First-principles data

HgO (mercuric oxide) in Pm-3m
functional: r2SCAN meta-GGA
volume per atom: 13.4 Å³/atom
experiment: HgO (Imm2): volume 16.13 Å³/atom (diffraction)

CaMnO<sub>6</sub>W in P312
functional: DFT (PBEsol)
remark: without LO-TO splitting
maximum zone-center phonon frequency (no LO-TO splitting): 784 cm⁻¹